r2SCAN predicts that lithium osmate (LiOsO3) (Im-3) has a ΔE_f of -1.47 eV atom⁻¹. r2SCAN predicts that InLuNi4 (F-43m) (element: H) has an average binding energy of inserted H of 0.16 eV. a test of r2SCAN+U+rVV10's magnetic order (no splitting calculated) predicts that vanadium(IV) oxybromide (VOBr2) (C2/c) has an average altermagnetic spin splitting (HSE06) of 0.000 eV. r2SCAN gives IrZnGa (Pmmm) a density of 10.66 g/cm^3, a cohesion energy of 4.22 eV atom⁻¹ and an electronic density of states at the Fermi level N(E_F) of 0.261 per eV per atom. PBE gives titanous chloride (TiCl3) (R32) a ΔE_f of -1.60 eV atom⁻¹. As measured, TiCl3 (phase not stated) has a formation enthalpy of -165 kcal/mol (298 K). PBE predicts that LaNi4Sn2 (I4/mcm) has a volume per atom of 17.2 Å^3/atom. r2SCAN gives Cl5FeTl3 (I4/mcm) a volume per atom of 28.4 Å^3/atom. When it is measured, the volume is 28.89 Å³/atom (diffraction). r2SCAN predicts that CuF6Rb2 (I4/mmm) has a computed band gap E_g of 0.32 eV. PBE predicts that InY2 (Pnma) has a ΔE_f of -0.40 eV atom⁻¹. r2SCAN, on the structure from r2SCAN, of the electrons alone predicts that c-boron monoarsenide has a r2SCAN refractive index of 3.053 and a birefringence calculated with r²SCAN of 0.000. Measurements on it find a refractive index of 3.02 (single crystal, at 778 nm, Brewster angle). r2SCAN+U gives Ag2Cl8FeLi3 (C2/m) a net magnetic moment μ of 0.00 μB per atom. r2SCAN gives Cs3Sc2Sb3 (P-62m) a volume per atom of 47.6 Å^3/atom. r2SCAN+U gives Ca2CrMnO6 (C2/m) a density of 4.52 g/cm^3. r2SCAN predicts that LiPbPd (P6_3/mmc) has a net magnetic moment μ of 0.00 μB per atom. r2SCAN gives calcite CaCO3 (R-3c) a ΔE_f of -2.43 eV atom⁻¹. Experiment gives it a formation enthalpy of -1206.9 kJ/mol (calcite). r2SCANh predicts that manganese(II) hydride (MnH2) (Fm-3m) has a density of 4.56 g/cm^3.